When LaYSc2O6 (space group R3) is calculated with DFT-PBEsol, the calculated VBM–CBM gap is 4.10 eV.
When a copper substitutional on lithium (CuLi) in NaLiHg (space group P-6m2) (1 out of 12) is calculated with PET-OMAD-S (machine-learned potential), the ΔE_sub is 0.58 eV.
We ran PET-OMAD-S (machine-learned potential) on the hexagonal germania(0001) surface (thickness t = 9.6 Å) and found that its surface energy σ is 0.65 J/m2.
We ran DFT-PBEsol on the LaMn₂Ge₂(101) surface (space group I4/mmm) (thickness t = 3.8 Å) (remark: doubtful: it includes the strain energy of another functional's geometry) and found that its surface energy σ is 1.72 J/m2.
We ran SevenNet-l3i5 (machine-learned potential) on fcc gold and found that its longitudinal sound velocity v_l (polycrystalline) is 2.904 km s⁻¹, its transverse elastic wave velocity in the polycrystal is 0.739 km s⁻¹ and its Debye temperature (elastic) is 95.60 K. As measured, Au (Fm-3m) has a longitudinal speed of sound of 3.281 km/s (298 K), a transverse speed of sound of 1200 m/s, or 1.2 km/s (293 K, hard drawn) and a Debye temperature of 170 K (approximate).
When a sulfur substitutional on arsenic (SAs) (site 1 of 2) in Al₃P₂As (space group P1) (1 out of 4) is calculated with DFT-PBE, the ΔE_sub is 0.04 eV.
We ran DFT-PBEsol on the scheelite lanthanum niobate(001) surface (thickness t = 5.7 Å) and found that its calculated min. direct gap is 4.180 eV. Measurements on LaNbO4 (C2/c) find an optical gap of 4.35 eV (from a fit that allows for excitons, at an unstated temperature, by diffuse reflectance, on a powder).
We ran SCAN on VSeO4 (space group P21/c) and found that its largest atomic spin magnetic moment is 1.020 Bohr magnetons.
We ran DFT-r2SCAN on Sn substituting for Sb (next to 2 Al and 2 Ga) in In2GaAl2Sb5 (space group Imm2) (20% Sn) and found that its lattice constant a is 4.388 angstrom, its lattice parameter b is 22.50 angstrom, its c is 6.407 angstrom, its doped-site bond distance d_avg, averaged over the 4 nearest neighbours is 2.697 angstrom and its ΔV/V (per-atom volumes) is 0.321 %.
When the InGa₃P₄(11-20) surface (space group P3m1) (thickness t = 5.9 Å) is calculated with DFT-PBE, the surface energy σ is 0.62 J/m2.
We ran DFT-PBE on a neutral vacant arsenic site (VAs) (site 2 of 2) in In₂Al₂As₃P (space group Fmm2) (calculated in a cell of 40 atoms) and found that its average outward displacement of the defect's nearest neighbors is -0.215 angstrom and its maximum displacement of a host atom from its unrelaxed position is 0.629 angstrom.
When RbMnSb (space group P4/nmm) ((001) biaxial strain ε_∥ = -1.5%, ordered-cell indexing) is calculated with DFT-PBEsol, the lattice constant a is 4.497 angstrom and the c is 8.712 angstrom. Experiment gives unstrained RbMnSb (P4/nmm) a = 4.733, c = 8.464 Å (diffraction).